First-principles data

r2SCAN+D4 gives melonite (nickel ditelluride) a longitudinal speed of sound of 3.37 km/s, a transverse speed of sound of 1.83 km/s and a Debye temperature of 201 K.

RPBE gives Os (space group P63/mmc) a longitudinal speed of sound of 5.76 km/s, a transverse speed of sound of 3.41 km/s and a Debye temperature of 462 K. Experiment gives Os (P63/mmc) a longitudinal speed of sound of 5750 m/s (polycrystal, 293 K), a transverse speed of sound of 3340 m/s (hcp) and a Debye temperature of 500 K (compiled low-temperature limit).

rVV10 predicts that ferroelectric LiTaO3 (space group R3c) has a longitudinal speed of sound of 5.85 km/s, a transverse speed of sound of 3.48 km/s and a Debye temperature of 517 K. As measured, it has a longitudinal speed of sound of 6.16 km/s, a transverse speed of sound of 3.514 km/s (trigonal, 298 K, Hill average of single-crystal elastic constants) and a Debye temperature of 527.6 K (trigonal, 298 K, from elastic constants, Hill average of single-crystal elastic constants).

r²SCAN predicts that rock-salt VO (space group Fm-3m) has a longitudinal speed of sound of 7.47 km/s, a transverse speed of sound of 4.16 km/s and a Debye temperature of 616 K. In experiments on VO (Fm-3m), the Debye temperature is 614 K.

AM05 gives chalcopyrite cadmium tin diarsenide a longitudinal speed of sound of 3.90 km/s, a transverse speed of sound of 2.11 km/s and a Debye temperature of 228 K. When it is measured, the transverse speed of sound is 2.06 km/s and the Debye temperature is 234.4 K (T to 0 K).

r²SCAN predicts that cubic strontium difluoride (space group Fm-3m, cubic) has a longitudinal speed of sound of 5.36 km/s, a transverse speed of sound of 2.90 km/s and a Debye temperature of 381 K. As measured, it has a longitudinal speed of sound of 5.248 km/s (fluorite, 295 K, Hill average of single-crystal constants, ultrasonic pulse), a transverse speed of sound of 2.92 km/s (fluorite) and a Debye temperature of 380 K.

optB86b-vdW predicts that caesium tetrachlorocuprate (Cs2CuCl4) (space group Pnma, orthorhombic) has a longitudinal speed of sound of 2.55 km/s, a transverse speed of sound of 1.25 km/s and a Debye temperature of 129 K.

r2SCAN+D3 predicts that neodymium gallium oxide (NdGaO3) (space group Pnma, orthorhombic) has a longitudinal speed of sound of 6.43 km/s, a transverse speed of sound of 3.48 km/s and a Debye temperature of 511 K. As measured, it has a Debye temperature of 514.2 K (77 K, from elastic constants, ultrasonic elastic constants).

r²SCAN gives B3 aluminium arsenide a longitudinal speed of sound of 6.06 km/s, a transverse speed of sound of 3.49 km/s and a Debye temperature of 403 K. As measured, it has a longitudinal speed of sound of 5.7 km/s (approximate, derived from GaAs/AlAs superlattice line frequencies with elastic model, along growth axis, Raman folded acoustic phonons) and a Debye temperature of 417 K (cubic, 300 K).

r2SCAN+D3 gives tetragonal iron monoselenide a longitudinal speed of sound of 3.13 km/s, a transverse speed of sound of 1.88 km/s and a Debye temperature of 212 K. When FeSe (P4/nmm) is measured, the Debye temperature is 223 K (in the orthorhombic phase below about 90 K, from the low-temperature heat capacity, on a single crystal).

BEEF-vdW predicts that spinel LiTi2O4 (space group Fd-3m, cubic) has a longitudinal speed of sound of 7.78 km/s, a transverse speed of sound of 4.33 km/s and a Debye temperature of 646 K. As measured, it has a Debye temperature of 700 K (normal spinel, ceramic, 0 K, calorimetric, heat-pulse calorimetry).

AM05 gives epsilon-iron monosilicide (space group P2_13, cubic) a longitudinal speed of sound of 8.32 km/s, a transverse speed of sound of 4.90 km/s and a Debye temperature of 735 K. Experimentally, FeSi (P213) has a Debye temperature of 494 K (epsilon, from Mössbauer f-factor, 300-850 K, Mössbauer spectroscopy).

revPBE gives Ca2CuO3 (space group Immm) a longitudinal speed of sound of 6.61 km/s, a transverse speed of sound of 3.71 km/s and a Debye temperature of 507 K. Experiment gives Ca2CuO3 (Immm) a Debye temperature of 521 K (single crystal, calorimetric, heat capacity).

r2SCAN+D4 gives L10 TiRh a longitudinal speed of sound of 5.73 km/s, a transverse speed of sound of 2.50 km/s and a Debye temperature of 344 K. Measurements on TiRh (phase not stated) find a Debye temperature of 383 K (calorimetric).

PBE predicts that rock-salt magnesium monoxide has a longitudinal speed of sound of 9.38 km/s, a transverse speed of sound of 5.81 km/s and a Debye temperature of 892 K. As measured, it has a longitudinal speed of sound of 9.708 km/s (rock salt, 298 K, Hill average from single-crystal constants, ultrasonic pulse), a transverse speed of sound of 6.014 km/s (rock salt, 300 K, Hill average of single-crystal constants, ultrasonic pulse) and a Debye temperature of 942 K (periclase, 298 K, from elastic constants, from room-temperature elastic data).

r2SCAN+rVV10 predicts that elemental rhodium (Rh) (space group Fm-3m, cubic) has a longitudinal speed of sound of 6.43 km/s, a transverse speed of sound of 3.67 km/s and a Debye temperature of 506 K. In the lab, Rh (Fm-3m) shows a longitudinal speed of sound of 6 km/s (polycrystal), a transverse speed of sound of 3.64 km/s and a Debye temperature of 480 K (0 K).